Calculated properties

Q: What does PBE give for NbTaVC$_3$ (I4mm)?
A: The density of states within about 0.2 eV of the Fermi energy is 0.424 states/eV per atom.

Q: What does r2SCAN give for 1T-TiLiSe$_2$ (P$\bar{3}$m1)?
A: The density of states within about 0.2 eV of the Fermi energy is 0.627 states/eV per atom and the average band velocity magnitude at E$_F$ is 3.147 10⁵ m/s.

Task: estimate the PBE result for VZrN (P4/nmm) (fixed TaVN cell).
Answer: density of states within about 0.2 eV of the Fermi energy 0.446 states/eV per atom

Task: estimate the r²SCAN+D3(BJ) result for BiAu$_2$ (Fd$\bar{3}$m).
Answer: density of states within about 0.2 eV of the Fermi energy 0.226 states/eV per atom

Task: estimate the PBEsol result for TiVSi$_4$ (F222) (fixed HfTiSi$_4$ cell).
Answer: density of states within about 0.2 eV of the Fermi energy 0.370 states/eV per atom, direction-averaged Drude plasma frequency 3.552 eV and direction-averaged ρλ 20.30 10⁻¹⁶ Ω m²

Task: estimate the AM05 result for Rb (Im-3m).
Answer: density of states within about 0.2 eV of the Fermi energy 0.900 states/eV per atom, average band velocity magnitude at E$_F$ 7.357 10⁵ m/s, G$_H$ 0.92 GPa, VRH Young's modulus 2.49 GPa, elastic stiffness coefficient c$_{11}$ 3.01 GPa and elastic stiffness coefficient c$_{12}$ 2.54 GPa
In the lab, it shows a shear modulus of 0.912 GPa (bcc (A2)), a Young's modulus of 2.35 GPa (bcc, 300 K, annealed), a C11 of 3.42 GPa (6 K) and a C12 of 2.5 GPa (bcc, 298 K).

Task: estimate the revPBE result for bcc molybdenum (ε_[111] = +1%, uniaxial).
Answer: density of states within about 0.2 eV of the Fermi energy 0.631 states/eV per atom, average band velocity magnitude at E$_F$ 7.771 10⁵ m/s, direction-averaged Drude plasma frequency 8.385 eV, unscreened plasma energy in the basal plane 8.370 eV, Drude plasma frequency for light polarized along c 8.414 eV and direction-averaged ρλ 6.225 10⁻¹⁶ Ω m²
Measurements on Mo (Im-3m) find a product of resistivity and mean free path of 6.2 10⁻¹⁶ Ω m² (film, 295 K, by Fuchs' model, Fuchs-Sondheimer fit of resistivity against thickness). Measurements on unstrained Mo (Im-3m) find a plasma energy of 5.78 eV (from infrared Drude fit, optical), a plasma energy of 7.5 eV and a plasma energy of 7.2 eV (295 K, Drude fit).

Q: What does PBE give for Sc2Co (I4/mcm) (on the lattice of Ta2Co)?
A: The density of states within about 0.2 eV of the Fermi energy is 1.204 states/eV per atom.

Task: estimate the PBEsol result for antiperovskite Sc3InN (Pm-3m).
Answer: density of states within about 0.2 eV of the Fermi energy 0.460 states/eV per atom, direction-averaged Drude plasma frequency 2.963 eV and direction-averaged ρλ 19.89 10⁻¹⁶ Ω m²

Q: What does r2SCAN give for Ti2VC3 (I4/mmm)?
A: The density of states within about 0.2 eV of the Fermi energy is 0.335 states/eV per atom, the direction-averaged Drude plasma frequency is 4.586 eV, the unscreened plasma energy in the basal plane is 4.428 eV, the Drude plasma frequency for light polarized along c is 4.888 eV, the direction-averaged ρλ is 11.70 10⁻¹⁶ Ω m² and the ρλ perpendicular to the c-axis is 12.04 10⁻¹⁶ Ω m².

Task: estimate the PW91 result for Zr$_3$CN (R3m).
Answer: density of states within about 0.2 eV of the Fermi energy 0.692 states/eV per atom

Task: estimate the LDA result for Pd$_2$CaSi$_2$ (I4/mmm).
Answer: density of states within about 0.2 eV of the Fermi energy 0.517 states/eV per atom

Task: estimate the LAK result for AlSc$_3$C (Pm$\bar{3}$m) (fixed Ti$_3$AlC cell) (remark: doubtful).
Answer: density of states within about 0.2 eV of the Fermi energy 0.114 states/eV per atom

Q: What does PBEsol give for InZr$_2$N (P6$_3$/mmc)?
A: The density of states within about 0.2 eV of the Fermi energy is 0.407 states/eV per atom.

Task: estimate the LDA result for CaRh2P2 (I4/mmm).
Answer: density of states within about 0.2 eV of the Fermi energy 0.558 states/eV per atom

Q: What does PBEsol+SOC give for Ti$_2$ZrWN$_2$ (Amm2) (fixed HfZrTi$_2$N$_2$ cell)?
A: The density of states within about 0.2 eV of the Fermi energy is 0.593 states/eV per atom.

Task: estimate the PW91 result for Zr$_2$HfCN$_2$ (P$\bar{3}$m1).
Answer: density of states within about 0.2 eV of the Fermi energy 0.290 states/eV per atom

Q: What does PBEsol give for A15 CoV$_3$ (fixed V$_3$Ir cell) (remark: doubtful)?
A: The density of states within about 0.2 eV of the Fermi energy is 0.821 states/eV per atom.

Q: What does PBEsol give for δ-hafnium nitride (at a pressure of 3 GPa)?
A: The density of states within about 0.2 eV of the Fermi energy is 0.299 states/eV per atom, the average band velocity magnitude at E$_F$ is 11.05 10⁵ m/s, the direction-averaged Drude plasma frequency is 9.390 eV and the direction-averaged ρλ is 6.462 10⁻¹⁶ Ω m².
In experiments on HfN (Fm-3m), the plasma energy is 8.01 eV (film, 295 K, Drude-Lorentz fit to published optical spectra).

Q: What does r2SCAN give for Ti2GaC MAX phase (P63/mmc)?
A: The density of states within about 0.2 eV of the Fermi energy is 0.319 states/eV per atom.

Task: estimate the PBE result for D022 niobium trialuminide (I4/mmm) (ε_[110] = +1%, uniaxial).
Answer: density of states within about 0.2 eV of the Fermi energy 0.135 states/eV per atom, E(ε) − E(0) 1.422 meV atom⁻¹ and σ (uniaxial, tension positive) 2.816 GPa

Q: What does r2SCAN give for ZrTaN2 (P-6m2)?
A: The density of states within about 0.2 eV of the Fermi energy is 0.358 states/eV per atom, the average band velocity magnitude at E$_F$ is 4.595 10⁵ m/s, the G$_H$ is 174.5 GPa, the VRH Young's modulus is 439.2 GPa, the elastic stiffness coefficient c$_{11}$ is 569.0 GPa and the elastic stiffness coefficient c$_{12}$ is 179.5 GPa.

Task: estimate the LDA result for Heusler HfPd2Al (Fm-3m) (at 16 GPa).
Answer: density of states within about 0.2 eV of the Fermi energy 0.562 states/eV per atom and average band velocity magnitude at E$_F$ 4.609 10⁵ m/s

Task: estimate the PBE result for anti-NiAs-type niobium nitride.
Answer: density of states within about 0.2 eV of the Fermi energy 0.206 states/eV per atom and average band velocity magnitude at E$_F$ 4.485 10⁵ m/s